Simulation summary

formula  space group  case  theory  remark  calculated smallest direct gap [eV]  expt.
antimony trisulfide  R-3m, No. 166  (0001) plane strained biaxially by +1.5%, remaining dimensions unchanged  hybrid DFT (HSE06)  -  0.618  unstrained Sb2S3 (Pnma): smallest direct gap = 1.72 eV (single crystal, optical absorption)
InSc2BN4  Cm  -1.5% biaxial strain in the (010) plane  RPBE  doubtful: it relaxed to a cell whose proportions differ from the given one's by over 8%  0.854  -
α-lithium metaborate  -  (001) in-plane biaxial strain of -1.5%  HSE06@PBE  -  7.339  unstrained LiBO2 (P21/c): optical gap = 7.56 eV (vacuum-UV transmission cutoff)
InAlSb2  P-4m2, No. 115  -  LDA (VWN)  -  0.337  -
Sn4S5Se3  Cm, No. 8  (001) in-plane biaxial strain of -0.8%  HSE06@PBE  -  1.214  unstrained SnS1.25Se0.75 (alloy, P-3m1): optical gap = 1.71 eV (300 K, piezoreflectance)
calcite-type indium borate  R-3c, No. 167  (0001) in-plane biaxial strain of -1%  r2SCAN+rVV10  -  4.119  -
Ga4Se3S  P3m1, No. 156  -  GW (G0W0@PBE)  -  1.924  -
Ge2STe  R3m, No. 160  (10-10) in-plane biaxial strain of +1.5%  GLLB-SC  -  0.587  -
sodium molybdate  Fd-3m, No. 227  -  DFT-PBEsol  -  4.468  optical gap = 4.57 eV (absorption edge from [F(R)hv]^2 plot, UV-Vis diffuse reflectance)
Al3P2As  P3m1, No. 156  -  PW91  -  2.305  -
carbon  Fd-3m, No. 227  -  hybrid DFT (HSE06)  -  6.981  smallest direct gap = 7.4 eV (diamond, 298 K)
Na2PtC2  P-3m1, No. 164  -  HSE06@PBE  -  1.103  -
SnPtSe4  -  two-dimensional structure, in-plane ε_xx = ε_yy = +2%  DFT (r2SCAN)  -  1.520  -
Ge3Si3N8  Pm, No. 6  -  PBE+D3  -  3.011  -
NaLi5P2  P3m1  -2% biaxial strain in the (0001) plane  HSE06@PBE  -  2.243  -
GST124  -  two-dimensional structure  DFT (LDA)  -  0.513  -
4H-silicon carbide  -  (0001) in-plane biaxial strain of -3.6%  DFT-PBE  -  3.148  unstrained SiC (3C, F-43m): smallest direct gap = 6.0 eV (298 K)
antifluorite sodium oxide  -  [001], [110] shear strain component = +4.5%  optB88-vdW  -  1.984  -
ScInGa2O6  R3, No. 146  -  DFT (r2SCAN)  -  3.585  -
BN  F-43m  -  rev-vdW-DF2  -  8.838  BN (hexagonal (layered), P63/mmc): smallest direct gap = 6.42 eV (film, 300 K, photocurrent excitation spectroscopy)
Hf2SnGeO8  Cmmm  -1.5% biaxial strain in the (010) plane  DFT-PBEsol  -  2.181  -
HfZr3Se8  Amm2, No. 38  -  DFT-PBE  -  0.413  -
bismuth chloride  -  two-dimensional structure  PBE0@PBE  -  5.072  -
CNH6F  -  two-dimensional structure  DFT (r2SCAN)  doubtful  6.174  -